Compound, Space group, Case, Functional, Remark, Result, experimental value
B3N2P, Imm2, -, GFN1-xTB (tight binding), -, transverse wave speed cT in a polycrystalline solid 8.417 km s⁻¹; Debye characteristic temperature from elastic data 1392 K, -
SnAl, P63/mmc, -, DFT-PBEsol, -, volume 28 A^3/atom, -
CdZn2S3, R3, under biaxial strain of +2% in the (0001) plane, PET-MAD-S 1.6 (machine-learned potential), -, volume 22 A^3/atom, -
Pb2ZrSnO6, Amm2, -, DFT-PBEsol, -, volume 14 A^3/atom, -
ZrNb5CN5, P3m1, uniaxial [11-20] strain of +3%, PET-OMat-S (machine-learned potential), -, volume 11 A^3/atom, -
Rb2PtF6, P-3m1, sheared by +2.25% between the [11-20] and [1-100] axes, DFT-r2SCAN, -, lowest Γ-point phonon frequency excluding acoustic modes (imaginary reported as negative) 75.77 cm⁻¹; ε∞ (isotropic average) 2.370; long-wavelength index of refraction (isotropic average) 1.540, "unstrained Rb2PtF6 (P-3m1): refractive index 1.542 (powder, at 589 nm, in the basal plane, grain immersion in white light)"
Chevrel-phase Mo6InSe8, R-3, -1% biaxial strain in the (0001) plane, GFN1-xTB (tight binding), -, volume 20 A^3/atom, -
Sn3CuO4, P4mm, -2.4% biaxial strain in the (100) plane, PBE+D3(BJ), -, lattice parameter c 4.525 Å; density ρ 6.179 g/cc; ⟨dNN⟩ 2.056 Å; min. Cu–1NN distance 1.954 Å; longest center-to-vertex distance in the Cu coordination polyhedron 1.954 Å; strain along the (100) plane normal 0.540 %, -
Co, Im-3m, -, DFT-PBE, -, net magnetic moment μ 1.8 μB per atom, saturation moment per atom 1.41 μB (bcc)
perovskite KNiF3, -, uniaxial [110] strain of +1.2%, mBJ, -, largest atomic spin magnetic moment 1.853 μB, "unstrained KNiF3 (perovskite, Pm-3m): ordered moment 1.9 μB (for Ni, neutron diffraction)"
Al5B2P7, Imm2, -1.5% biaxial strain in the (001) plane, mBJ, -, directionally averaged hole effective mass (harmonic mean) 0.467 m0, -
ordered Nb0.5Ta0.5Mo, P4/mmm, -, DFT-PBEsol, -, "DOS within ~0.2 eV of EF 0.587 states/eV per atom; mean magnitude of the group velocity on the Fermi surface 7.380 10⁵ m/s; polarization-averaged intraband plasma energy 8.121 eV; Drude ħω_p (ab-plane component) 8.122 eV; ħω_p,c 8.121 eV; direction-averaged resistivity scaling figure of merit (ρ0λ) 6.601 10⁻¹⁶ Ω m²", -
VSiO4, I4_1md, -, DFT-r2SCAN, doubtful, directionally averaged hole effective mass (harmonic mean) 5.929 m0, -
LuLaTe6, Amm2, uniaxial [100] strain of +1.2%, vdW-DF-C09, -, DOS within ~0.2 eV of EF 0.257 states/eV per atom, -
ordered Sn0.5Si0.5C, P3m1, -, DFT-r2SCAN, doubtful: it includes the strain energy of another functional's geometry, formation energy per atom 0.4 eV per atom, -
Sb2Te3, Pnma, -, optB88-vdW, -, me* 0.20 m0, -